Simulation summary

O4 Ta1 V1 [Cmmm] by PBE => ρ_calc 7.255 g/cm3, average nearest-neighbor distance 2.003 Å, a-axis lattice constant 6.617 Å, b-axis length 6.743 Å, lattice constant c 3.035 Å, ⟨d⟩ from the V site to its 6 NNs 2.022 Å
Nb1 Si4 W3 [Pmm2] by PBEsol => ρ_calc 10.51 g/cm3, average nearest-neighbor distance 2.520 Å, a-axis lattice constant 3.086 Å, b-axis length 7.220 Å, lattice constant c 5.369 Å, ⟨d⟩ from the Nb site to its 12 NNs 2.831 Å
Ba1 Ca1 O6 Sn2 [P4/mmm] by PBE => ρ_calc 6.036 g/cm3, average nearest-neighbor distance 2.219 Å, a-axis lattice constant 4.128 Å, lattice constant c 8.247 Å, ⟨d⟩ from the Ca site to its 12 NNs 2.872 Å
Ag1 C6 [P6/mmm] by PBEsol (remark: doubtful) => ρ_calc 3.194 g/cm3, lattice constant c 5.983 Å
InAlP2 [Pmn21] by PBEsol => ρ_calc 3.721 g/cm3, average nearest-neighbor distance 2.403 Å, a-axis lattice constant 4.001 Å, b-axis length 6.935 Å, lattice constant c 6.555 Å, d_avg (P site to first-shell neighbours) 2.420 Å
Ge2 Mg1 S5 Sn1 [P3m1] by rev-vdW-DF2 => ρ_calc 3.936 g/cm3, average nearest-neighbor distance 2.540 Å, a-axis lattice constant 3.823 Å, lattice constant c 14.95 Å, d_avg (S site to first-shell neighbours) 2.725 Å
face-centered cubic copper by PBE (remark: doubtful) => ρ_calc 8.860 g/cm3; vs experimental value: density 8.9 g/cm³ (fcc, 298 K)
PtCoSi [F-43m] by PBE => ρ_calc 11.20 g/cm3, average nearest-neighbor distance 2.386 Å, a-axis lattice constant 5.510 Å, ⟨d⟩ from the Co site to its 4 NNs 2.386 Å
Ga1 In2 P3 [Cc] by PBE => ρ_calc 4.444 g/cm3, average nearest-neighbor distance 2.447 Å, a-axis lattice constant 12.29 Å, b-axis length 7.096 Å, lattice constant c 7.858 Å, lattice angle β of the conventional cell 121.2 degrees
Bi1 Ca2 O6 Ta1 [I4/m] by PBE => ρ_calc 6.502 g/cm3, average nearest-neighbor distance 2.128 Å, a-axis lattice constant 5.839 Å, lattice constant c 8.482 Å, ⟨d⟩ from the Ca site to its 8 NNs 2.723 Å
KNaMnF4 [I4mm] by PBEsol => ρ_calc 3.004 g/cm3, average nearest-neighbor distance 2.149 Å, a-axis lattice constant 4.131 Å, lattice constant c 12.51 Å, ⟨d⟩ from the Mn site to its 6 NNs 2.070 Å
Ag1 K2 S4 V1 [Fddd] by PBEsol => ρ_calc 3.030 g/cm3, average nearest-neighbor distance 2.473 Å, a-axis lattice constant 5.684 Å, b-axis length 12.81 Å, lattice constant c 22.00 Å, ⟨d⟩ from the S site to its 2 NNs 2.322 Å; vs experimental value: a = 5.807, b = 12.939, c = 22.296 Å (diffraction, on the paper's own axes)